Calculated properties

According to GGA-PBE, a sheet of As4P3I3 (+4% biaxial strain in its plane) has a strain energy per atom of 11.44 meV atom⁻¹ and a mean normal membrane stress (tension positive) of 1.230 N/m.
At the TPSS level, CoRu (R-3m) (remark: not the ground state) shows a D(E) averaged from about 0.2 eV below to about 0.2 eV above E<sub>F</sub> of 1.291 states/eV per atom, a mean magnitude of the group velocity on the Fermi surface of 4.306 10⁵ m/s, a spin polarization P close to the Fermi level of -15.67 % and a maximum spin magnetic moment on a single atom of 1.014 Bohr magnetons.
At the MACE-MPA-0 (machine-learned potential) level, AgCuSn<sub>2</sub> (Pnnm) shows a volume per atom of 21.8 Å3/atom.
According to SevenNet-0 (machine-learned potential), AlGa<sub>3</sub>InN<sub>5</sub> (Imm2) has a K<sub>0</sub> of 169 GPa.
According to PET-OMAD-S (machine-learned potential), Al<sub>3</sub>Ga<sub>3</sub>NSb<sub>5</sub> (Pmm2) has a volume per atom of 25.1 Å3/atom.
In experiments on CrNbO4 (alloy, P42/mnm), the band gap is 2.39 eV (UV-vis diffuse reflectance). According to HSEsol, CrNbO4 (I-4m2) has a calculated bandgap energy of 1.89 eV.
At the GGA-PBE level, AlAsCo<sub>2</sub>La<sub>2</sub> (P4mm) shows a formation energy of -0.60 eV per atom.
According to PBE+U, CaAgCrF6 (P-31c) has a volume per atom of 14.8 Å3/atom.
According to GGA-PBE, Cu<sub>6</sub>PtRh (P-6m2) has a unit-cell parameter a of 5.256 Å, a c-axis lattice parameter of 4.259 Å, a density ρ of 11.07 g/cm³ and a mean nearest-neighbour distance of 2.596 Å.
At the LDA level, CoLiNbO<sub>4</sub> (P4<sub>3</sub>22) shows a maximum spin magnetic moment on a single atom of 2.470 Bohr magnetons.
In experiments on BaO3Ti (Amm2), the volume is 12.85 Å³/atom (diffraction). At the GGA-PBE level, orthorhombic perovskite BaO<sub>3</sub>Ti shows a volume per atom of 13.5 Å3/atom.
At the MACE-MPA-0 (machine-learned potential) level, GeSn (P6<sub>3</sub>mc) (uniaxial [0001] strain of +1.2%) shows a strain energy per atom of 1.167 meV atom⁻¹ and a uniaxial stress σ (positive in tension) of 1.068 GPa.
According to LDA, a nanosheet of MoO<sub>6</sub>Se (remark: doubtful) has an electron work function of 8.64 eV.
According to r2SCAN+D3(BJ), Ga<sub>8</sub>S<sub>2</sub>Se<sub>3</sub>Te<sub>3</sub> (Pm) has a m<sub>h</sub>* (harmonic average over directions) of 0.333 mₑ.
According to WC, AsLi<sub>2</sub>NbO<sub>6</sub> (R3) (remark: doubtful: it includes the strain energy of another functional's geometry) has a formation energy of -2.05 eV per atom.
According to rSCAN, a nanosheet of Te<sub>2</sub>Zr has an electron work function of 4.98 eV.
According to PBE+D3(BJ), MoS<sub>2</sub>Te<sub>2</sub>W (P-6m2) (remark: doubtful: the gap is so narrow that the bands may be crossed or inverted) has a calculated bandgap energy of 0.05 eV.
At the r²SCAN level, W2TeO9 (P4/mmm) shows a unit-cell parameter a of 3.791 Å, a c-axis lattice parameter of 11.36 Å, a density ρ of 6.504 g/cm³, a mean nearest-neighbour distance of 1.892 Å, a distance from tellurium to the closest atom in its first coordination shell of 1.879 Å and a longest Te bond length in the first coordination shell of 1.896 Å.
According to r²SCAN, C<sub>4</sub>MoSi<sub>3</sub> (P3m1) has a unit-cell parameter a of 3.098 Å, a c-axis lattice parameter of 10.59 Å, a density ρ of 4.304 g/cm³, a mean nearest-neighbour distance of 1.904 Å, a distance from carbon to the closest atom in its first coordination shell of 1.884 Å and a longest C bond length in the first coordination shell of 2.124 Å.
According to SevenNet-0 (machine-learned potential), Hf<sub>2</sub>Li<sub>6</sub>S<sub>7</sub> (C2/c) (remark: without LO-TO splitting) has a highest Γ-point phonon frequency of 364 cm-1.
According to GGA-PBE, Al<sub>2</sub>RhTi (R-3m) (remark: doubtful) has a c-axis lattice parameter of 25.72 Å.
At the GGA-PBEsol level, AlO<sub>3</sub>Sc (R3c) shows a θ<sub>D</sub>^el of 779.8 K.
At the PBE+D3(BJ) level, a nanosheet of OSb<sub>2</sub>Te<sub>2</sub> (in-plane ε<sub>xx</sub> = ε<sub>yy</sub> = -0.75%) shows an electron effective mass of 0.80 mₑ.
When unstrained HfN (rock salt, Fm-3m) is measured, the bulk modulus is 306 GPa (from single-crystal elastic constants). At the MACE-MPA-0 (machine-learned potential) level, HfN (Fm-3m) (cell parameters taken from TiN) shows a K<sub>0</sub> of 576 GPa.